[HSE06] ordered Ga0.5Al0.5As in P-3m1: N(E) within ~0.4 eV of E_F = 0.269 states/eV per atom
[PBEsol] La4PTe3 in C2/m: N(E) within ~0.4 eV of E_F = 0.541 states/eV per atom
[HSE06+D3(BJ)] PtTa2S6 in C2/m: N(E) within ~0.4 eV of E_F = 0.058 states/eV per atom
[PBEsol] Si3Ge2Sn in Cm, (010) facet, slab thickness 4.0 Å, H-passivated: E_surf with the bulk solid and H2 molecules as reference states = 0.243 J m-2
[LDA] NaBiZr2O6 in R3, substitutional N on the O site (NO) (4-fold site), sublattice concentration 1/18: total spin moment m_s of the cell = 1 μ_B, maximum spin magnetic moment on a single atom = 0.501 μ_B
[HSE12s] hexagonal YH3O3 in P63/m, (0001) facet, film 5.2 angstroms in thickness: computed band gap = 5.6 eV
[MS-B86bl] L10 VRh: cell volume per atom = 13 Å³ per atom [lab value: volume 13.58 Å³/atom (diffraction)]
[PBEsol] SrCoSi in P4/nmm, neutral Si-on-Co antisite (SiCo), periodic cell with 24 atoms: N(E) within ~0.4 eV of E_F = 0.656 states/eV per atom
[PBEsol] Mg4La4N4SO3 in Cm (remark: doubtful: the cell and its end members may not have kept one structure): formation energy referenced to the Pmc21 phases of MgLaNO and MgLaNS = 71.80 meV per atom
[r2SCAN+SOC] BaSrPtGe in R3m, (11-20) surface, 4.4 Å film (remark: doubtful: it includes the strain energy of another functional's geometry): E_surf = 0.6 J m-2
[r2SCAN+SOC] SrLa3Rh8 in R3m, neutral vacancy on the Rh sublattice (VRh) (site 1 of 4), relative to the pure elements, supercell of 36 atoms (remark: doubtful: it includes the strain energy of another functional's geometry): defect formation enthalpy ΔH_f = 1.7 eV
[LDA] MgAg2Cu in Fm-3m (remark: doubtful: it includes the strain energy of another functional's geometry): ΔH_f = -0.1 eV per atom
[r2SCAN] Sr3Al2SnO9 in P-3m1, neutral H interstitial (H_i), periodic cell with 45 atoms: N(E) within ~0.4 eV of E_F = 0.508 states/eV per atom
[r2SCAN] V3CoNi2Si3 in P3m1, substitutional As on the Si site (As_Si) (site 2 of 3), sublattice concentration 1/12 (remark: doubtful): cell length a = 3.786 Å, lattice constant c = 9.878 Å, avg. dopant–NN distance (10 neighbors) = 2.607 Å, volume change per atom = 1.817 %
[PBEsol] IrPtSi in F-43m: N(E) within ~0.4 eV of E_F = 0.319 states/eV per atom
[HSE06] Hf2TlC in P63/mmc (remark: doubtful): N(E) within ~0.4 eV of E_F = 0.202 states/eV per atom
[r2SCAN+rVV10] 2H-barium nickel trioxide in P63/mmc, substitutional Mg on the Ni site (MgNi), sublattice concentration 1/6: total spin moment m_s of the cell = 2 μ_B, maximum spin magnetic moment on a single atom = 0.176 μ_B
[LDA] SnSi8C in R3m, (11-20) facet, film 5.6 angstroms in thickness: N(E) within ~0.2 eV of E_F = 0.121 states/eV per atom
[r2SCAN] Sc6Ir5Pt in Cmmm, neutral Sc vacancy (next to 7 Ir, 1 Pt and 6 Sc), 36-atom cell, from the pure elements (remark: doubtful): defect formation enthalpy ΔH_f = 3.9 eV
[HISS] Zr4InC2S in P-6m2, (11-20) facet, film 6.7 angstroms in thickness: computed band gap = 0.0 eV
[PBEsol] Nb8Ge in Fmmm: N(E) within ~0.2 eV of E_F = 0.950 states/eV per atom, modulus of rigidity (Hill average) = 50.27 GPa, E_Hill = 138.1 GPa, VRH Poisson's ratio = 0.374, isotropic aggregate V_P = 5.338 km s⁻¹, transverse elastic wave velocity in the polycrystal = 2.398 km s⁻¹
[r2SCAN+D3(BJ)] Hf2Ti2S5Se3 in P3m1: cell length a = 3.575 Å, lattice constant c = 23.63 Å
[PBEsol] GdCrO4 in I41/amd, (110) surface, 7.6 Å film: computed band gap = 0.0 eV
[sX-LDA] HfTaIr6 in Fm-3m: computed band gap = 0.0 eV